DFT results

According to r2SCAN meta-GGA, Fe3Co3Pb2C2 (P-4m2) (remark: doubtful: it includes the strain energy of another functional's geometry) has a formation energy from the elements of 0.39 eV/atom.

According to GGA-PBEsol, monoclinic titanium vanadium silicide TiVSi4 (P21/m, no. 11) has an electronic density of states near the Fermi level (within about 0.4 eV) of 0.502 states/eV per atom.

According to GGA-PBE, K6TaNbO16 (C2) (-3% biaxial strain in the (001) plane, other dimensions held) (remark: doubtful) has an electron effective mass of 3.68 m₀.

In the lab, unstrained HfO2 (P21/c) shows a highest zone-centre phonon of 773 cm⁻¹ (Raman scattering). At the GGA-PBE level, rutile HfO2 (P42/mnm) (+3% biaxial strain in the (001) plane, other dimensions held) (remark: without LO-TO splitting) shows a highest Γ-point phonon frequency of 702 cm^-1.

Experimentally, MgZnO2 (alloy, P63mc) has a band gap of 4.5 eV (film). According to GGA-PBE, monoclinic magnesium zinc oxide MgZnO2 (C2/m, no. 12) has a theoretical minimum vertical band gap of 2.431 eV.

According to PET-OMat-S (machine-learned potential), CoCuAl (F-43m) has a K_0 of 120 GPa.

At the SevenNet-0 (machine-learned potential) level, tetragonal hafnium zirconium nitride HfZrN2 (P4/nmm, no. 129) (biaxial ε_∥ = +2%, (001) plane) shows a V/N of 12.3 Å³/atom.

In the lab, unstrained TiC (Fm-3m) shows a volume of 10.13 Å³/atom (diffraction). According to r2SCAN meta-GGA, cubic TiC (biaxial ε_∥ = +3%, (111) plane) has a V/N of 10.6 Å³/atom.